DFT results

Task: estimate the DFT-PBEsol result for PbCoCu2Se4 [Fmm2, no. 42].
Answer: average DOS within approximately ±0.4 eV of the Fermi level 0.614 states/eV per atom, spin polarisation in the vicinity of the Fermi level -9.61 % and max. atomic spin moment m_s 1.510 Bohr magnetons

Q: What does optB88-vdW give for Cd replacing Ti (next to 9 Pd and 5 Ti) in Pd5Ti3 [P4/mmm, no. 123] (x_Cd = 8.33%)?
A: The average DOS within approximately ±0.4 eV of the Fermi level is 0.704 states/eV per atom.

Q: What does DFT-r2SCAN give for a neutral Sn-on-In antisite (next to 2 In and 10 Sn) in In3Sn5 [Pmmm] (32-atom cell)?
A: The average DOS within approximately ±0.4 eV of the Fermi level is 0.487 states/eV per atom.

Task: estimate the DFT-HSE06 result for Tl2Pd3Se2 [R-3m, no. 166].
Answer: average DOS within approximately ±0.4 eV of the Fermi level 0.408 states/eV per atom

Task: estimate the MS2 result for Ga6Zn2Fe [P-62m, no. 189].
Answer: average DOS within approximately ±0.4 eV of the Fermi level 0.529 states/eV per atom

Task: estimate the DFT-HSE06 result for Ru6Mn3CrNb2 [C2/m, no. 12].
Answer: average DOS within approximately ±0.4 eV of the Fermi level 0.371 states/eV per atom, spin polarisation in the vicinity of the Fermi level 53.66 % and max. atomic spin moment m_s 4.018 Bohr magnetons

Task: estimate the DFT-PBEsol result for a neutral As-on-Zn antisite defect in HfZnLaAs3 [P21/m, no. 11] (24-atom host supercell).
Answer: average DOS within approximately ±0.4 eV of the Fermi level 0.277 states/eV per atom

Task: estimate the DFT-r2SCAN result for Sn substituting for Ru in RuI3 [P-31m] (1 in 6).
Answer: average DOS within approximately ±0.4 eV of the Fermi level 0.748 states/eV per atom, spin polarisation in the vicinity of the Fermi level -49.56 %, total magnetic moment per cell 3.949 Bohr magnetons and max. atomic spin moment m_s 0.693 Bohr magnetons

Q: What does vdW-DF-cx give for Ca2Au3Zn4Al [C222]?
A: The average DOS within approximately ±0.4 eV of the Fermi level is 0.410 states/eV per atom.

Experiment gives SnFe3 (P63/mmc) an ordered moment of 2.27 μB (D0_19, for Fe, 77 K).
Task: estimate the vdW-DF-cx result for D019 SnFe3 [P63/mmc, no. 194].
Answer: average DOS within approximately ±0.4 eV of the Fermi level 0.723 states/eV per atom, spin polarisation in the vicinity of the Fermi level -19.88 % and max. atomic spin moment m_s 2.392 Bohr magnetons

Task: estimate the r2SCAN+SOC result for SnTi2Mg [P4/mmm, no. 123].
Answer: average DOS within approximately ±0.4 eV of the Fermi level 0.920 states/eV per atom

Task: estimate the DFT-HSE06 result for a neutral Zr-on-Sb antisite defect in IrZr6Sb2 [P31m, no. 157] (27-atom host supercell).
Answer: average DOS within approximately ±0.4 eV of the Fermi level 0.663 states/eV per atom

In experiments on Ni (Fm-3m), the ordered moment is 0.6 μB (for Ni, reduced to saturation at 0 K).
Task: estimate the LDA (VWN) result for Ni [R-3m].
Answer: average DOS within approximately ±0.4 eV of the Fermi level 1.631 states/eV per atom, spin polarisation in the vicinity of the Fermi level -66.04 % and max. atomic spin moment m_s 0.662 Bohr magnetons

Q: What does DFT-PBEsol give for the neutral Ge vacancy in AlTi4GeC2 [P-6m2, no. 187] (32-atom host supercell)?
A: The average DOS within approximately ±0.4 eV of the Fermi level is 0.482 states/eV per atom.

Task: estimate the DFT-PBEsol result for Zn3LiIr2Mg2 [C222, no. 21].
Answer: average DOS within approximately ±0.4 eV of the Fermi level 0.350 states/eV per atom

Q: What does r2SCAN-L give for Sc4S3 [Cmmm, no. 65]?
A: The average DOS within approximately ±0.4 eV of the Fermi level is 0.574 states/eV per atom.

Q: What does DFT-HSE06 give for Si replacing Ge in copper germanium sulfide (Cu2GeS3) [Imm2, no. 44] (substituted fraction x = 1/5)?
A: The average DOS within approximately ±0.4 eV of the Fermi level is 0.010 states/eV per atom.

Q: What does r2SCAN-L give for V substituting for Ti (site 2 of 3) in Ti4Mo3Al9 [P4/mmm] (1 in 8)?
A: The average DOS within approximately ±0.4 eV of the Fermi level is 0.633 states/eV per atom.

Task: estimate the DFT-HSE06 result for Si8C7Ge [Pmm2, no. 25].
Answer: average DOS within approximately ±0.4 eV of the Fermi level 0.055 states/eV per atom

Q: What does OFR2 give for a neutral Mo interstitial in TaWMo2Se8 [Cm] (24-atom cell) (remark: doubtful: the cells may differ in a second way, such as a distortion that only some of them made, so their differences needn't come from the stated change)?
A: The average DOS within approximately ±0.4 eV of the Fermi level is 0.257 states/eV per atom.

Task: estimate the OFR2 result for Cd replacing Nb (site 1 of 3) in Nb7BaO9 [P4/mmm, no. 123] (substituted fraction x = 1/14) (remark: doubtful).
Answer: average DOS within approximately ±0.4 eV of the Fermi level 0.248 states/eV per atom

Task: estimate the DFT (LDA) result for Al3Sc2Ge2 [C2/m, no. 12].
Answer: average DOS within approximately ±0.4 eV of the Fermi level 0.300 states/eV per atom

Task: estimate the DFT-PBEsol result for Mn replacing Fe (next to 4 B, 5 Co, 3 Fe and 3 Ni) in NiCo4Fe3B4 [Cm, no. 8] (substituted fraction x = 1/9).
Answer: average DOS within approximately ±0.4 eV of the Fermi level 0.886 states/eV per atom, spin polarisation in the vicinity of the Fermi level -37.39 %, total magnetic moment per cell 29.55 Bohr magnetons and max. atomic spin moment m_s 2.214 Bohr magnetons

Q: What does DFT-PBEsol give for a neutral Mg-on-Au antisite defect (site 3 of 3) in Au4MgBa2Ge3 [P-4m2, no. 115] (30-atom host supercell)?
A: The average DOS within approximately ±0.4 eV of the Fermi level is 0.459 states/eV per atom.

Q: What does revTPSS give for Ga3Al2P3Sb2 [R3m]?
A: The average DOS within approximately ±0.4 eV of the Fermi level is 0.044 states/eV per atom.

Task: estimate the optB88-vdW result for Pd6TiZr [P63/mmc, no. 194].
Answer: average DOS within approximately ±0.4 eV of the Fermi level 0.377 states/eV per atom

Task: estimate the DFT-r2SCAN result for Au2Ni7 [P-31m, no. 162].
Answer: average DOS within approximately ±0.4 eV of the Fermi level 1.137 states/eV per atom, spin polarisation in the vicinity of the Fermi level -70.73 % and max. atomic spin moment m_s 0.824 Bohr magnetons

Q: What does DFT-r2SCAN give for the neutral Sn self-interstitial in Sn2Rh2Cu [Pmma, no. 51] (30-atom host supercell)?
A: The average DOS within approximately ±0.4 eV of the Fermi level is 0.418 states/eV per atom.

Task: estimate the DFT-PBEsol result for As replacing P (site 1 of 3) in Fe12Ce2P7 [P-6, no. 174] (substituted fraction x = 1/14).
Answer: average DOS within approximately ±0.4 eV of the Fermi level 0.997 states/eV per atom, spin polarisation in the vicinity of the Fermi level 5.92 %, total magnetic moment per cell 1.377 Bohr magnetons and max. atomic spin moment m_s 0.852 Bohr magnetons

Task: estimate the DFT-HSE06 result for AlZnFe2 [P4/mmm, no. 123].
Answer: average DOS within approximately ±0.4 eV of the Fermi level 0.331 states/eV per atom, spin polarisation in the vicinity of the Fermi level -33.46 % and max. atomic spin moment m_s 2.979 Bohr magnetons

Task: estimate the DFT-PBEsol result for a neutral Ti-on-Hf antisite (site 2 of 2) in Hf3TiC4 [Pmmm] (32-atom cell).
Answer: average DOS within approximately ±0.4 eV of the Fermi level 0.154 states/eV per atom

Task: estimate the vdW-DF2 result for ReNb17N18 [R3m, no. 160].
Answer: average DOS within approximately ±0.4 eV of the Fermi level 0.185 states/eV per atom